{"formula": "LuFe6Sn6", "sg": "P6/mmm, no. 191", "xc": "r²SCAN", "elongation of the Wulff shape": 1.02, "flatness of the crystal's equilibrium form": 1, "Wulff-shape surface energy Σγ_hkl A_hkl/ΣA_hkl [J m⁻²]": 1.04, "nanoparticle formation energy (size 5 nm) [eV per atom]": 0.085, "particle sphericity from the Wulff construction": 0.94}
{"formula": "fresnoite-type Rb2V3O8", "xc": "r2SCAN+rVV10", "remark": "the magnetic order is undecided", "maximum local moment m_max [Bohr magnetons]": 0.61, "spontaneous magnetization [T]": 0.05, "energy gain of the FM state over the most stable alternative spin configuration [meV per magnetic atom]": 0.0}
{"formula": "ZnGa7Al8Sb16", "sg": "P1, no. 1", "xc": "HSEsol", "mass density [g/cm^3]": 4.97, "E_hull (compound itself excluded from the hull) [meV atom⁻¹]": 17}
{"formula": "TaPd", "sg": "P4/nmm", "case": "(110) surface", "xc": "r²SCAN", "remark": "on (110), next to Ta", "r2SCAN E_act for surface dissociation of CH4 (gas-phase initial state) [eV]": 0.363, "kinetic barrier to dissociation of surface-bound CH4 with the r2SCAN meta-GGA [eV]": 0.49, "r2SCAN transition-state energy for CH4 dissociation [eV]": 0.36, "E_ads(dissociated CH4, adjacent fragments, r2SCAN) [eV]": -1.24}
{"formula": "Ca(VO)2(PO4)2", "sg": "Fdd2, no. 43", "expt.": "volume 11.15 Å³/atom (293 K, diffraction)", "xc": "r2SCAN+U", "volume [Å^3/atom]": 11.1}
{"formula": "LiNbO3-type MgTiO3", "sg": "R3c, no. 161", "xc": "r²SCAN", "electron polaron level below the CBM [eV]": 1.36, "stabilization energy due to electron self-trapping [eV]": 0.50, "self-trapping energy of a metal- or metalloid-centered electron polaron [eV]": 0.50}
{"formula": "Ca2Pd3Au", "sg": "R-3m, no. 166", "xc": "r²SCAN", "net magnetic moment μ [Bohr magnetons per atom]": 0.00}
{"formula": "SrNi4P3", "sg": "P4/mmm", "xc": "r²SCAN", "elastic shear modulus [GPa]": 43, "modulus of elasticity [GPa]": 114}
{"formula": "Sc2Zr4N3", "sg": "P4_2/mnm, no. 136", "xc": "r²SCAN", "mass density [g/cm^3]": 5.75, "E_hull (compound itself excluded from the hull) [meV atom⁻¹]": 83, "cohesive energy (E_coh) [eV per atom]": 6.38, "DOS at the Fermi level [per eV per atom]": 0.54}
{"formula": "HoScO3", "sg": "Pnma, no. 62", "xc": "r²SCAN", "formation energy per atom [eV per atom]": -3.89}
{"formula": "AgCrZrS4", "sg": "Imma", "xc": "r2SCANh", "maximum local moment m_max [Bohr magnetons]": 2.84, "spontaneous magnetization [T]": 0.00, "energy gain of the FM state over the most stable alternative spin configuration [meV per magnetic atom]": -6}
{"formula": "Ca2PdGe3 (20-21) surface", "sg": "P6/mmm, no. 191", "xc": "r²SCAN", "E_vac − EF [eV]": 3.81}
{"formula": "In16BAs15", "sg": "I-43m, no. 217", "xc": "r2SCAN+rVV10", "mass density [g/cm^3]": 5.62, "E_hull (compound itself excluded from the hull) [meV atom⁻¹]": 86, "cohesive energy (E_coh) [eV per atom]": 3.21, "DOS at the Fermi level [per eV per atom]": 0.22}
{"formula": "chalcopyrite CdSiP2", "xc": "HSE06+D3", "net magnetic moment μ [Bohr magnetons per atom]": 0.00}
{"formula": "LaC2IO6", "sg": "C2/c, no. 15", "xc": "HSE06", "calculated Eg (direct) [eV]": 4.37}
{"formula": "Rb2GeSe3", "sg": "C2/m", "case": "start: r²SCAN", "xc": "GW (G₀W₀@r2SCAN)", "calculated E_gap [eV]": 3.36}
{"formula": "Ba15FeP48", "sg": "P1, no. 1", "xc": "r2SCAN+rVV10", "remark": "the magnetic order is undecided", "maximum local moment m_max [Bohr magnetons]": 3.25, "spontaneous magnetization [T]": 0.03, "energy gain of the FM state over the most stable alternative spin configuration [meV per magnetic atom]": 0.0}
{"formula": "Mg3CdS4", "sg": "P-43m", "case": "P on S's site", "xc": "the study of a defect (r2SCAN, against HSE06's band edges)", "energy of formation of the defect with the Fermi energy at the gap centre, in the growth limit that favours it [eV]": 1.95}
{"formula": "Cs4Ga2Se5", "sg": "P-1, no. 2", "xc": "the study of doping limits (r2SCAN+rVV10, against HSE06's band edges)", "lowest Fermi level attainable by p-type doping, referenced to the VBM [eV]": 0.07}
{"formula": "CaZn2Se3", "sg": "Cc, no. 9", "xc": "r2SCAN+rVV10", "bulk elastic modulus [GPa]": 48}
{"formula": "Hg16Zn8CSe24", "sg": "P1, no. 1", "case": "non-spin-polarized", "xc": "r2SCAN+rVV10", "volume [Å^3/atom]": 26.0}
{"formula": "Zr3Te2", "sg": "I4/mmm", "xc": "optB86b-vdW", "net magnetic moment μ [Bohr magnetons per atom]": 0.00}
{"formula": "Cu2HgGeSeS3", "sg": "Cm, no. 8", "case": "substitutional niobium on the copper site", "xc": "r2SCAN, against HSE06's band edges", "deepest defect transition level, from the nearer of the VBM and CBM [eV]": 0.14}
{"formula": "ScNiP", "sg": "Pnma, no. 62", "xc": "r²SCAN", "volume [Å^3/atom]": 13.8}
{"formula": "TaCo4Al3 (116) surface", "sg": "I4/mmm, no. 139", "xc": "r²SCAN", "surface formation energy [J m⁻²]": 2.66}
{"formula": "Ce2Ni5Cu5", "sg": "Pmmm, no. 47", "xc": "r²SCAN", "remark": "the magnetic order is undecided", "net magnetic moment μ [Bohr magnetons per atom]": 0.06}
{"formula": "Zr3Rh4Si4", "sg": "Immm, no. 71", "xc": "r²SCAN", "net magnetic moment μ [Bohr magnetons per atom]": 0.00}
{"formula": "ordered Mg0.4Zn0.6Se", "sg": "I-4m2, no. 119", "case": "anion: Se", "xc": "r2SCAN+rVV10", "reaction energy for hydrolysis to H2Se [eV per H₂O]": -0.46}
{"formula": "HfVO4", "sg": "C2/m, no. 12", "xc": "HSE06", "remark": "the magnetic order is undecided", "maximum local moment m_max [Bohr magnetons]": 0.72, "spontaneous magnetization [T]": 0.00, "energy gain of the FM state over the most stable alternative spin configuration [meV per magnetic atom]": 0.0}
{"formula": "La2C", "sg": "R-3m", "case": "(0001) surface", "xc": "r2SCAN+rVV10", "E_vac − EF [eV]": 3.51}
{"formula": "PbNd2Si2S8", "sg": "Cc, no. 9", "xc": "HSE06", "remark": "4f levels left out", "calculated Eg (direct) [eV]": 3.26, "calculated band gap including spin-orbit coupling [eV]": 2.94}
{"formula": "RhIn15Ga16Sb32", "sg": "C2, no. 5", "xc": "r2SCAN+rVV10", "formation energy per atom [eV per atom]": -0.17}